Simulation summary

Compound & Symmetry & Case & observed & Theory & Remark & Result \\
\hline
monoclinic Co2IrPd intermetallic & P2_1/m & - & - & DFT-r2SCAN & - & volume 13.0 Å³/atom \\
monoclinic potassium lead hafnium selenide K2PbHfSe4 & P2/m & - & - & DFT (LDA) & doubtful: it includes the strain energy of another functional's geometry & formation energy -1.14 eV/atom \\
triclinic As4SO7 & P-1 & - & - & r2SCAN+D3(BJ) & - & hole mass (harmonic mean over directions) 1.663 m_e \\
cubic Cu3Mg intermetallic & Pm-3m & - & - & DFT-HSE06 & doubtful & mean Fermi velocity 13.96 10⁵ m/s \\
tetragonal Cd2OTe & I-42d & - & - & PET-OMAD-S (machine-learned potential) & - & volume 23.4 Å³/atom \\
tetragonal Ag3AuIn8 intermetallic & I4/m & - & - & DFT-r2SCAN & - & volume 22.5 Å³/atom \\
SrCo2O3 & Cmmm & +1.12% shear strain between [001] and [010] & - & DFT-r2SCAN & - & computed band gap 0.00 eV \\
tetragonal barium rhodium germanide BaRh2Ge2 & I4/mmm & - & - & r2SCAN+rVV10 & doubtful: it includes the strain energy of another functional's geometry & formation energy -0.83 eV/atom \\
K2PdO2 & Immm & - & - & BEEF-vdW & - & shear modulus (Hill average) 14.98 GPa; Young's modulus (Hill average) 40.93 GPa; Poisson's ratio (Hill average) 0.366; longitudinal speed of sound in a polycrystal 4.137 km/s; transverse speed of sound in a polycrystal 1.904 km/s \\
monoclinic Si2H2Cl4 & P2_1/c & - & - & OFR2 & - & computed band gap 4.66 eV \\
Cu3AsTe4 & I-42m & +4.5% shear strain between [110] and [001] & - & optB88-vdW & - & density of states within about 0.2 eV of the Fermi level 0.512 states/eV per atom; energy relative to the unstrained cell 3.810 meV/atom; shear stress 0.939 GPa \\
N-Nb2O5 & - & under biaxial strain of +3% in the (100) plane & unstrained Nb2O5 (orthorhombic T-phase, Pbam): band gap = 3.42 eV (powder, UV-vis spectroscopy) & DFT-HSE06 & - & computed smallest direct gap 3.451 eV; hole mass (harmonic mean over directions) 8.564 m_e; energy relative to the unstrained cell 20.90 meV/atom; mean in-plane stress, positive in tension 7.838 GPa \\
orthorhombic titanium zirconium nitride TiZr2N & Immm & - & - & DFT-r2SCAN & - & computed band gap 0.00 eV \\
orthorhombic Si5Ge4Sn & Imm2 & under uniaxial strain of -2.4% in the [001] direction & - & GFN1-xTB (tight binding) & - & energy relative to the unstrained cell 2.957 meV/atom; uniaxial stress, positive in tension -1.595 GPa \\
Ta2MoWSi2C6 & Cm & +1.2% biaxial strain in the (001) plane & - & HISS & - & density of states within about 0.4 eV of the Fermi level 0.247 states/eV per atom; energy relative to the unstrained cell 4.029 meV/atom; mean in-plane stress, positive in tension 4.475 GPa \\
cubic Fe3Al intermetallic & Fm-3m & - & - & EAM (force field) & - & volume 12.5 Å³/atom \\
Ag & - & under biaxial strain of -1.5% in the (110) plane & - & MS-B86bl & doubtful & energy relative to the unstrained cell 3.726 meV/atom \\
Ga2TeSe & P-6m2 & - & GaTe0.5Se0.5 (alloy, monoclinic, C2/m): band gap = 1.8 eV (nanostructure, photoluminescence) & HSE06+D3 & - & computed band gap 1.02 eV \\
trigonal Ru5Ni2Si2Ge2 & P3m1 & - & - & PET-OMat-S (machine-learned potential) & - & lowest optical phonon at the zone centre (negative if imaginary) 64.17 cm⁻¹ \\
Au4Ag3 & Immm & - & - & DFT-PBEsol & - & lowest optical phonon at the zone centre (negative if imaginary) 36.32 cm⁻¹ \\
LuCl3 & P63/m & on the lattice of LuBr3 & - & optB88-vdW & - & computed smallest direct gap 3.888 eV \\
monoclinic magnesium copper mercury oxide Mg2CuHg3O6 & C2/m & - & - & DFT-r2SCAN & - & lowest optical phonon at the zone centre (negative if imaginary) -38.48 cm⁻¹ \\
Sr2Pt2SiGe5 & Amm2 & - & - & MACE-MPA-0 (machine-learned potential) & - & volume 20.7 Å³/atom \\
tetragonal Ti2MoSn intermetallic & P4_2/mmc & - & - & DFT-PBEsol & - & density of states within about 0.4 eV of the Fermi level 1.264 states/eV per atom; highest zone-centre vibration of the computed cell 301.8 cm⁻¹ \\
rhombohedral Sc2AsSb & R-3m & - & - & MACE-MPA-0 (machine-learned potential) & - & shear modulus (Hill average) 44.13 GPa; Young's modulus (Hill average) 110.1 GPa; energy relative to the P63/mmc structure 12.10 meV/atom; Poisson's ratio (Hill average) 0.247; longitudinal speed of sound in a polycrystal 5.041 km/s; transverse speed of sound in a polycrystal 2.921 km/s \\
monoclinic InTaO4 & - & under uniaxial strain of -1% in the [100] direction & - & DFT-PBEsol & - & computed band gap 3.63 eV \\
trigonal PdNi2Au2In intermetallic & P3m1 & - & - & SevenNet-l3i5 (machine-learned potential) & - & formation energy -0.05 eV/atom \\
tetragonal FeIr8 intermetallic & I4/mmm & - & - & DFT-HSE06 & - & computed band gap 0.00 eV \\
monoclinic C5H6O2 & P2_1/c & - & - & r2SCAN+D3(BJ) & - & shortest distance from C to its first shell of neighbours 1.082 Å; longest distance from C to its first shell of neighbours 1.461 Å \\
orthorhombic lead magnesium mercury telluride Pb3MgHg2Te6 & Cmmm & - & - & DFT-PBEsol & - & density of states within about 0.4 eV of the Fermi level 0.301 states/eV per atom \\
tetragonal cesium cobalt fluoride Cs2CoF5 & P4/mmm & - & - & r2SCAN+rVV10 & - & net magnetic moment 0.00 μB/atom \\
tetragonal strontium scandium sulfide SrSc2S4 & I422 & - & - & MVS & - & mean electron effective mass 0.85 m_e \\